First-principles data

1. Cd10SSe8Te [Cm]: MS2 (remark: doubtful: it includes the strain energy of another functional's geometry) formation energy from the elements -0.56 eV atom⁻¹
2. TiMoSi4 [#22]: GGA-PBE a 4.691 Å, lattice parameter b 8.286 Å, lattice parameter c 8.560 Å, mass density 5.114 g/cc, average nearest-neighbor distance ⟨d_NN⟩ 2.517 Å, shortest bond length from Ti to its first coordination sphere 2.553 Å
3. SnZr3Ge4 [#215]: GGA-PBE formation energy from the elements 0.29 eV atom⁻¹
4. Ag5CuSn2 [#6], +1% [001] uniaxial strain: GGA-PBEsol longest center-to-vertex distance in the Ag coordination polyhedron 3.050 Å
5. PbCdSeTe [R3m], +0.8% uniaxial strain along [0001]: DFT-LDA lowest optical phonon frequency at Γ (imaginary shown as negative) 58.18 cm⁻¹
6. TaSn2S6 [P-3m1]: DFT-LDA D(E) averaged from about 0.2 eV below to about 0.2 eV above E_F 0.234 states/eV per atom
7. HfSiO4 [#65], using the HfGeO4 cell parameters: HSE06@PBE theoretical smallest valence-to-conduction band gap at the same k-point 3.651 eV
8. Cd3ZnS2Se2 [Pm], -2.4% biaxial strain in the (001) plane: HSE06@PBE theoretical electronic band gap 1.75 eV
9. half-Heusler HfNiSn [F-43m]: GGA-PBEsol volume per atom 18.4 Å^3/atom [experiment: volume = 18.76 Å³/atom (diffraction)]
10. IrBC [#186]: optB86b-vdW D(E) averaged from about 0.2 eV below to about 0.2 eV above E_F 0.436 states/eV per atom
11. Cs2Nb2I3Br3 [Amm2], -1% biaxial strain in the (001) plane: HSE06@PBE theoretical electronic band gap 1.44 eV
12. CdI2-type MgI2: vdW-DF2 (remark: without LO-TO splitting) highest Γ-point phonon frequency 248 cm⁻¹